We ran Stillinger-Weber (force field) on Cd4Se3S in Amm2 and found that its cell volume per atom is 29 Å3/atom.

We ran PET-MAD-S 1.6+D3(BJ) (machine-learned potential) on Ca₃MgPSbI₂ in Pm and found that its cell volume per atom is 31 Å3/atom.

We ran SevenNet-0 (machine-learned potential) on Cu₃SeF₂ in Immm (remark: doubtful: it relaxed to a cell whose proportions differ from the given one's by over 8%) and found that its cell volume per atom is 14 Å3/atom.

We ran r2SCAN on RbPSe₃ in Immm and found that its cell volume per atom is 32 Å3/atom. In experiments on RbPSe3 (P3121), the volume is 29.22 Å³/atom (100 K, diffraction).

We ran GFN1-xTB (tight binding) on open-framework Si (Si24) in Cmcm and found that its cell volume per atom is 24 Å3/atom. In the lab, Si (Fd-3m) shows a volume of 20.02 Å³/atom (300 K, diffraction).

We ran r2SCAN on zinc tin telluride (Zn₃Sn₂Te₅) in C2/m and found that its cell volume per atom is 27 Å3/atom.

We ran TM on NiB in Pnma and found that its cell volume per atom is 8 Å3/atom. Experimentally, NiB (Cmcm) has a volume of 8.02 Å³/atom (diffraction).

When In3Al2PSb4 in R3m (+2% biaxial strain in the (0001) plane) is calculated with r²SCAN+SOC, the cell volume per atom is 32 Å3/atom.

When the V-Ru-Hg compound VRu₂Hg in Fm3̄m (pressurized to 10 GPa) is calculated with r2SCAN, the cell volume per atom is 14 Å3/atom.

When indium gallium aluminum phosphide (In₂GaAlP₄) in P3m1 is calculated with LDA, the cell volume per atom is 22 Å3/atom.

When Hf₄AuC₂As in P6̄m2 is calculated with PET-OMat-S (machine-learned potential), the cell volume per atom is 16 Å3/atom.

When manganese osmium silicide (Mn₂OsSi) in Pmmm is calculated with MACE-MPA-0 (machine-learned potential), the cell volume per atom is 12 Å3/atom.